Q: What does MACE-MPA-0 (machine-learned potential) give for Fe4Pt5Ni7 [P-4m2]?
A: The volume is 12.9 Å³/atom.

Q: What does GGA-PBEsol give for HgTe [P3221] (+2.25% biaxial strain in the (0001) plane)?
A: The volume is 30.6 Å³/atom.
In experiments on unstrained HgTe (F-43m), the volume is 33.50 Å³/atom (diffraction).

Q: What does GGA-PBEsol give for PtCo2Fe [Pmm2]?
A: The volume is 11.9 Å³/atom.

Q: What does GGA-PBEsol give for Al3GaN4 [C2/m]?
A: The volume is 10.1 Å³/atom.

Task: estimate the GGA-PBE result for Ru3PtNiSi5 [P4mm].
Answer: volume 12.8 Å³/atom

Q: What does GGA-PBEsol give for C [Fd-3m]?
A: The volume is 5.7 Å³/atom.
Measurements on it find a volume of 5.67 Å³/atom (diffraction).

Task: estimate the RPBE result for SnO2 [P6222].
Answer: volume 23.7 Å³/atom
Experiment gives SnO2 (P42/mnm) a volume of 11.92 Å³/atom (diffraction).

Task: estimate the DFT-LDA result for half-Heusler CoNbSb.
Answer: volume 16.7 Å³/atom

Q: What does r²SCAN give for In4TeSe2S [Fmm2] (-1% (001) biaxial strain)?
A: The volume is 28.8 Å³/atom.

Q: What does GGA-PBE give for Ge2BiSb3Se8 [C222]?
A: The volume is 27.2 Å³/atom.

Q: What does MACE-MPA-0 (machine-learned potential) give for Pb2ZrTiO6 [R3m]?
A: The volume is 14.1 Å³/atom.

Task: estimate the GFN1-xTB (tight binding) result for Sn2GeSi5 [Cmm2].
Answer: volume 23.6 Å³/atom